Calculated properties

wurtzite InP (space group P63mc) / DFT (PBEsol) / conduction-band effective mass 0.05 m0; vs lab value: InP (P63mc): electron mass = 0.078 m_e (nanostructure, along c, magneto-photoluminescence up to 29 T)